Simulation summary

Sn$_2$TiO$_4$ in P4$_2$/mbc by HSE06 -> computed least direct gap 2.00 eV [lab value: optical gap = 1.5 eV (roughly, the onset of the photovoltage, at an unstated temperature, by surface photovoltage spectroscopy, on a powder)]
Sc2NiCu in Pm-3m by r2SCAN -> magnetic moment 0.00 μB/atom
Cu$_3$OCl$_2$ in C2/c by r²SCAN+U -> volume 15.7 Å³/atom
(0001) Re$_{10}$W$_2$C$_7$ surface in R$\bar{3}$m by r2SCAN -> surface energy 3.66 J/m2
RhMnLaSrO$_6$ in R3, couplings: orders-hse06, transition: Curie, tesla: 5 by classical Monte Carlo in a field (on HSE06's couplings and r²SCAN+U's moments) -> peak entropy change in 5 T 3.5 J/(kg K), peak entropy change in 5 T per volume 24 mJ/(cm³ K)
(001) Be$_4$KP$_3$ surface in P4/mmm by r2SCAN -> surface energy 0.39 J/m2
Co$_2$Fe$_5$ in R$\bar{3}$m by r2SCAN -> magnetic moment 2.47 μB/atom
CuLiO$_2$ in P2$_1$/c by r²SCAN+U -> density 4.76 g/cm³, energy above competing phases -33 meV/atom